First-principles data

r2SCAN predicts that monoclinic copper tin telluride Cu2Sn2Te3 (P21/c) has a N(E) within ~0.4 eV of E_F of 0.234 states/eV per atom.
HSE06 gives hexagonal intermetallic GdCu2Al3 (P6/mmm) a net spin moment of 1.20 μ_B/atom.
PET-OMat-S (machine-learned potential) predicts that rhombohedral intermetallic Ti2Ni3Rh3 (R-3m) has an average volume per atom of 13.1 Å³/atom.
SCAN+rVV10 gives tetragonal intermetallic MgCoAgIn (P-42m) a N(E) within ~0.4 eV of E_F of 0.329 states/eV per atom, a spin polarization ratio near the Fermi energy of -13.83 % and a max. atomic spin moment m_s of 1.781 Bohr magnetons.
PBEsol predicts that trigonal strontium magnesium hydride Sr2MgH6 (P-3m1) has an average volume per atom of 11.7 Å³/atom.
optPBE-vdW predicts that Co2Pt5Ni5 (C2/m) has a net spin moment of 0.71 μ_B/atom.
PBEsol predicts that MgZnPb4Sn2Se4S4 (Pm) (remark: doubtful: the gap is so narrow that the bands may be inverted) has a conduction-band effective mass of 0.24 m_0.
r2SCAN predicts that tetragonal intermetallic Sc3TiPd4 (I4/mmm) (+1% biaxial strain in the (001) plane) has a N(E) within ~0.2 eV of E_F of 0.848 states/eV per atom, a total energy per atom referenced to zero strain of 1.375 meV/atom and a mean in-plane normal stress in the tension-positive convention of 1.529 GPa.
WC predicts that cubic CsMnC3N3 (Fm-3m) (-2.25% uniaxial strain along [111], other dimensions held) has a net spin moment of 0.12 μ_B/atom.
PBEsol predicts that rock-salt HgO (Fm-3m) (started as rocksalt) has a reflectance at 589 nm of 30.54 %, a refractive index n (λ = 589 nm) of 2.907, an extinction coefficient at 589 nm of 1.215 and an extinction coefficient at 193 nm of 1.566. As measured, HgO (yellow, Pnma) has a refractive index of 2.37.
RPA@r2SCAN gives trigonal molybdenum chromium gallium carbide MoCrGaC (P-3m1) a formation energy per atom of -0.15 eV per atom.
r2SCAN+D3(BJ) gives monoclinic C2As4O4Se3 (C2/c) (remark: doubtful) a hole eff. mass (directional harmonic avg.) of 1.131 m_0.
AK13 predicts that triclinic C6H6In2F2O4 (P-1) (at 1 GPa) (remark: doubtful) has a hole eff. mass (directional harmonic avg.) of 3.049 m_0.
r2SCAN+D3(BJ) predicts that KCuBi2O2S2 (P-4m2) has a hole eff. mass (directional harmonic avg.) of 1.026 m_0.
r2SCAN gives tetragonal lutetium bismuth oxide Lu2BiO2 (I4/mmm) (at 8 GPa) a lattice parameter a of 3.715 Å, a lattice parameter c of 12.72 Å, a D_calc of 11.18 g/cc, a ⟨d_NN⟩ of 2.395 Å, a minimum first-shell coordination distance d_min of O of 2.155 Å and a longest O bond length in the first coordination shell of 2.155 Å. When Lu2BiO2 (I4/mmm) at ambient pressure is measured, a = 3.808 Å (powder).
LDA predicts that monoclinic zirconium palladium cobalt silicide ZrPd2CoSi4 (Pm) (remark: doubtful: it includes the strain energy of another functional's geometry) has a formation energy per atom of -0.59 eV per atom.
r2SCAN gives tetragonal intermetallic MnPd (P4/mmm) (remark: not the ground state; doubtful: it relaxed to a cell whose proportions differ from the given one's by over 8%) a N(E) within ~0.2 eV of E_F of 0.375 states/eV per atom, an average v_F of 7.164 10⁵ m/s, a spin polarization ratio near the Fermi energy of -22.59 % and a max. atomic spin moment m_s of 4.236 Bohr magnetons. In the lab, MnPd (CuAuI type, P4/mmm) shows an ordered moment of 4.4 μB (for Mn, 298 K, neutron diffraction).
PBEsol+SOC gives MnAgGa2 (P4/mmm) a N(E) within ~0.2 eV of E_F of 0.423 states/eV per atom, a max. atomic spin moment m_s of 2.179 Bohr magnetons and a largest orbital moment magnitude on any atom of 0.013 Bohr magnetons.
SevenNet-0 (machine-learned potential) gives orthorhombic intermetallic NbMoNi2Co4 (Cmmm) a lowest optical phonon frequency at Γ (imaginary shown as negative) of 91.59 cm⁻¹.
r2SCAN predicts that Al7As4Sb3 (R3) (+1.6% uniaxial strain along [0001]) has a hole eff. mass (directional harmonic avg.) of 0.249 m_0, a total energy per atom referenced to zero strain of 2.418 meV/atom and a tension-positive uniaxial stress of 1.897 GPa.
r2SCAN predicts that monoclinic Sn4Ge2Se3Te3 (P2/m) (+0.5% biaxial strain in the (001) plane) has a lattice parameter a of 7.422 Å, a lattice parameter b of 4.305 Å, a lattice parameter c of 10.51 Å, a D_calc of 6.133 g/cc, a ⟨d_NN⟩ of 2.983 Å and a minimum first-shell coordination distance d_min of Sn of 2.998 Å.
B1WC predicts that rhombohedral sodium manganese chloride Na2Mn3Cl8 (R-3m) (spins parallel) has a max. atomic spin moment m_s of 4.527 Bohr magnetons.
PBEsol predicts that orthorhombic strontium cadmium fluoride Sr2CdF6 (Cmce) has an average volume per atom of 15.0 Å³/atom.
PBE0 gives triclinic In2GaAl2BAs6 (P1) (Cm order with 50% unlike pairs) a theoretical band gap of 1.31 eV.